Q: What does WC give for B2 LiAg?
A: The calculated band gap is 0.00 eV.

Task: estimate the PBEsol result for rock-salt LiBr (space group Fm-3m).
Answer: shear modulus (Hill average) 19.13 GPa, Young's modulus (Hill average) 47.05 GPa, elastic constant C11 52.97 GPa, elastic constant C12 17.01 GPa, elastic constant C44 19.94 GPa and highest zone-centre vibration of the computed cell 205.9 cm⁻¹
In experiments on LiBr (Fm-3m), the shear modulus is 14.7 GPa (rock salt, 300 K, Hill average of single-crystal elastic constants, ultrasonic pulse), the Young's modulus is 37.67 GPa (NaCl structure, polycrystal, 298 K, Voigt-Reuss-Hill average of single-crystal constants, from single-crystal elastic constants), the C11 is 39.4 GPa (300 K), the C12 is 18.8 GPa (single crystal, 298 K) and the C44 is 18.85 GPa (NaCl type, single crystal, 300 K, adiabatic).

Task: estimate the PET-OMAD-S (machine-learned potential) result for ZnCdO2 (space group P4/mmm).
Answer: volume 11.5 Å³ per atom

Task: estimate the PBEsol result for CSi3 (space group No. 115).
Answer: bulk modulus 128 GPa

Task: estimate the PBE result for Tl (space group P63/mmc).
Answer: density of states within about 0.2 eV of the Fermi level 0.424 states/eV per atom and mean Fermi velocity 11.34 10⁵ m/s

Task: estimate the r²SCAN result for hcp Zn (space group No. 194).
Answer: resistivity times mean free path, ρλ (in the basal plane) 10.30 10⁻¹⁶ Ω m² and resistivity times mean free path, ρλ (along c) 8.326 10⁻¹⁶ Ω m²

Q: What does PBEsol give for SiO2 (space group No. 141)?
A: The density is 3.873 g/cm³, the mean distance to the nearest neighbour is 1.760 Å, the lattice constant a is 3.494 Å, the lattice constant c is 8.439 Å and the shortest distance from Si to another atom is 1.760 Å.
When SiO2 (hexagonal quartz-like) is measured, the density is 2.65 g/cm³.

Q: What does PBEsol give for TiSiO4 (space group No. 216)?
A: The static permittivity is 4.9.
When Ti0.5Si0.5O2 (alloy) is measured, the static permittivity is 23 (sol-gel film calcined at 600 C, 0.5 kHz to 13 MHz, approximate).

Q: What does r²SCAN give for GaBNP (space group No. 156) (-3% biaxial strain in the (0001) plane)?
A: The volume is 11.2 Å³ per atom.

Task: estimate the PBE result for MgGeN2 (space group No. 166).
Answer: volume 9.7 Å³ per atom

Q: What does PBEsol give for B2 CoAl?
A: The lattice constant a is 2.823 Å, the density is 6.345 g/cm³ and the mean distance to the nearest neighbour is 2.444 Å.
In the lab, CoAl (Pm-3m) shows a = 2.855 Å (CsCl type) and a density of 6.14 g/cm³ (B2, from lattice parameters).

Q: What does PBEsol give for hcp Tc?
A: The density is 11.61 g/cm³, the mean distance to the nearest neighbour is 2.688 Å, the lattice constant a is 2.725 Å, the lattice constant c is 4.358 Å and the mean distance from the Tc site to its 12 nearest neighbours is 2.706 Å.
In experiments on Tc (P63/mmc), the density is 11.5 g/cm³ (at STP) and a = 2.735, c = 4.388 Å (hcp, 99Tc isotope).